{"compound": "sodium ferrite", "space_group": "#119", "method": "r2SCAN+U", "calculated Eg [eV]": 2.91}
{"compound": "Ti2SBr4", "space_group": "#8", "method": "r2SCAN+rVV10", "volume [Å3/atom]": 25.1}
{"compound": "HgGaCl4", "space_group": "#2", "method": "rev-vdW-DF2", "heat of formation [eV per atom]": -1.06}
{"compound": "ScTi2AlGe", "space_group": "#129", "method": "PBE", "heat of formation [eV per atom]": -0.59}
{"compound": "BaZn(CO3)2", "space_group": "P63/m", "method": "evGW0 from PBE", "lowest direct quasiparticle bandgap at the evGW₀ level [eV]": 7.34}
{"compound": "MnFeGeO4", "space_group": "#36", "method": "r2SCAN+U", "volume [Å3/atom]": 11.4}
{"compound": "HgTa3S6", "space_group": "P-62m", "system": "no spin", "method": "r2SCAN", "volume [Å3/atom]": 22.6}
{"compound": "CuMnCl4", "space_group": "I-4", "method": "r2SCAN", "volume [Å3/atom]": 27.3}
{"compound": "NiVF8", "space_group": "#2", "method": "r2SCAN+U", "heat of formation [eV per atom]": -2.40}
{"compound": "BaPtSb", "space_group": "#187", "method": "r2SCAN", "heat of formation [eV per atom]": -1.09}
{"compound": "Zn2Mo3O8", "space_group": "#156", "method": "HSE06", "calculated minimum direct band gap [eV]": 2.97, "experimental value": "Zn2Mo3O8 (P63mc): smallest direct gap 1.9 eV (single crystal, photoelectrochemical photocurrent spectrum)"}
{"compound": "KLaO2", "space_group": "#166", "method": "r2SCAN+U", "volume [Å3/atom]": 18.6, "experimental value": "volume 18.49 Å³/atom (diffraction)"}